We ran DFT-PBE on Zr3Hf2CN4 in #107 and found that its volume per atom is 12.1 Å³ per atom. We ran DFT-r2SCAN on SnGe in F-43m and found that its volume per atom is 28.6 Å³ per atom. When PbSe in #63 is calculated with rev-vdW-DF2, the volume per atom is 28.7 Å³ per atom. In experiments on PbSe (Fm-3m), the volume is 28.71 Å³/atom (diffraction). We ran DFT-PBE on NiPd in #187 (biaxial ε∥ = +1.5%, (10-10) plane) and found that its volume per atom is 13.6 Å³ per atom.